Simulation summary

compound	space group	system	observed	functional	remark	result
rutile stannic oxide	-	TiO2 (rutile) type input geometry	volume = 11.91 Å³/atom (diffraction)	DFT (PBE)	-	average volume per atom 12 Å3/atom
ordered K0.25Li0.75I	Pm-3m	-	-	PET-OMAD-S (machine-learned potential)	doubtful: the cell and its end members may not have kept one structure	mixing energy relative to KI and LiI in the Fm-3m structure 95.28 meV per atom
AlVC2	R-3m	-	-	PET-OMat-S (machine-learned potential)	-	lowest ω_opt(Γ) (< 0 if imaginary) 105.2 cm^-1
2H-SnS2	P-3m1	-0.5% biaxial strain in the (0001) plane	unstrained SnS2 (CdI2 type, P-3m1): a = 3.646, c = 5.88 Å; unstrained SnS2 (P-3m1): density = 4.5 g/cm³ (288 to 298 K)	PBE+D3(BJ)	-	unit-cell edge length a 3.650 angstrom; cell length c 5.823 angstrom; density 4.520 g/cm3; avg. NN distance rNN 2.578 angstrom; minimum first-shell distance around Sn 2.578 angstrom; longest Sn bond length in the first coordination shell 2.578 angstrom
rutile-type silicon dioxide	-	under uniaxial strain of +2% in the [110] direction	-	PBEsol+D3(BJ)	-	E_strain 5.584 meV per atom; longitudinal stress in uniaxial tension (+) or compression (−) 11.09 GPa
zinc-blende SiGe	F-43m	-	Si0.5Ge0.5 (diamond-type random alloy, Fd-3m): highest zone-centre phonon = 490 cm⁻¹ (film, 300 K, Raman scattering)	Tersoff (force field)	without LO-TO splitting	ω_max(Γ) 447 cm^-1
tungsten	-	(001) in-plane biaxial strain of -3%	unstrained W (Im-3m): volume = 15.85 Å³/atom (298 K, diffraction)	GFN1-xTB (tight binding)	-	average volume per atom 17 Å3/atom
cadmium telluride	-	-	band gap = 1.43 eV (zincblende, 298 K)	hybrid DFT (HSE06)	-	calculated energy gap 1.6 eV
W3Ta2	R-3m	-	-	DFT (PBEsol)	-	calculated energy gap 0.0 eV
Hf2Ge	I4/mcm	(001) in-plane biaxial strain of +1.2%	-	BLYP	-	average volume per atom 21 Å3/atom
SrNi2As2	I4/mmm	-	a = 4.137, c = 10.188 Å (ThCr2Si2-type tetragonal, single crystal, 124 K, single-crystal x-ray diffraction)	DFT (PBEsol)	-	density 6.852 g/cm3; avg. NN distance rNN 2.527 angstrom; unit-cell edge length a 4.119 angstrom; cell length c 10.14 angstrom; ⟨dNN⟩ (Sr site, 16-fold coordination) 3.249 angstrom
rock-salt LiCl	Fm-3m	at 4 GPa	-	DFT (PBEsol)	-	isotropic average of the lattice thermal conductivity tensor at room temperature 9.396 W/(m K); mean κ_lat of the monoisotopic crystal at room temperature 9.756 W/(m K)